Calculated properties

We ran r2SCAN on NaLi4Pa3Se8 in R-3m and found that its mean atomic volume is 23.8 Å^3/atom.
We ran r2SCAN+rVV10 on C₆H₂₀Cl₄N₄ in C2/m, monoclinic and found that its mean atomic volume is 9.0 Å^3/atom.
We ran r2SCAN on the strontium calcium iridium oxide SrCa₃IrO₆ in C2, monoclinic and found that its mean atomic volume is 13.3 Å^3/atom.
When the lanthanum zinc molybdenum oxide La₂ZnMoO₆ in P1̄, triclinic is calculated with r2SCAN+U, the mean atomic volume is 12.8 Å^3/atom.
We ran r2SCAN+rVV10 on Na3Pr2TmSe6 in C2/m and found that its mean atomic volume is 26.4 Å^3/atom.
We ran r2SCAN on intermetallic Nb₃Ru₄In in R3̄m, rhombohedral and found that its mean atomic volume is 15.9 Å^3/atom.
Measurements on La3Ge3Cl2 (C2/m) find a volume of 25.76 Å³/atom (diffraction). We ran r2SCAN+rVV10 on La₃Ge₃Cl₂ in C2/m, monoclinic and found that its mean atomic volume is 25.9 Å^3/atom.
We ran r2SCAN on Cs₂C₃HO₃N₃·2H₂O in Imm2, orthorhombic and found that its mean atomic volume is 13.5 Å^3/atom.
When intermetallic HfCoIrAl in F4̄3m, cubic is calculated with r2SCAN, the mean atomic volume is 14.8 Å^3/atom.
We ran r2SCAN+rVV10 on Rb3AgI2 in I4/mmm and found that its mean atomic volume is 47.9 Å^3/atom.
When the manganese gallium germanide Mn₆GaGe in P6̄m2, hexagonal is calculated with r2SCAN, the mean atomic volume is 13.8 Å^3/atom.
When intermetallic BaMg₂Ag in Cmcm, orthorhombic is calculated with r2SCAN, the mean atomic volume is 29.5 Å^3/atom.
When the yttrium iron sulfide Y₅Fe₂S₂ in Cmcm, orthorhombic is calculated with r2SCAN, the mean atomic volume is 22.1 Å^3/atom.
Experimentally, PbO (P4/nmm) has a volume of 19.84 Å³/atom (diffraction). When lead(II) oxide (PbO) in Imm2, orthorhombic is calculated with r2SCAN+rVV10, the mean atomic volume is 19.1 Å^3/atom.
When intermetallic HfCu₃ in Pmmn, orthorhombic is calculated with r2SCAN, the mean atomic volume is 13.9 Å^3/atom.
We ran r2SCAN on Ag7PdF12 in R-3 and found that its mean atomic volume is 14.9 Å^3/atom.
We ran r2SCAN on α-LiUO₂(AsO₄) in P1̄, triclinic and found that its mean atomic volume is 14.0 Å^3/atom.
When intermetallic Nb₂CrMn in P4/mmm, tetragonal is calculated with r2SCAN, the mean atomic volume is 14.6 Å^3/atom.
We ran r2SCAN+rVV10 on the cobalt vanadium telluride CoVTe₄ in Pmn2₁, orthorhombic and found that its mean atomic volume is 24.4 Å^3/atom.
When intermetallic Sr₃Ag₄Sn₂ in C2/m, monoclinic is calculated with r2SCAN, the mean atomic volume is 27.5 Å^3/atom.
When Th(AsO₄)Br in C2/m, monoclinic is calculated with r2SCAN, the mean atomic volume is 17.7 Å^3/atom.
We ran r2SCAN+U+rVV10 on the calcium iron chloride CaFe₂Cl₈ in C2/c, monoclinic and found that its mean atomic volume is 27.3 Å^3/atom.
We ran r2SCAN+rVV10 on Cs2LiTmBr6 in Fm-3m and found that its mean atomic volume is 32.3 Å^3/atom.
We ran r2SCAN+rVV10 on Na₂UPo₃ in C2/m, monoclinic and found that its mean atomic volume is 34.2 Å^3/atom.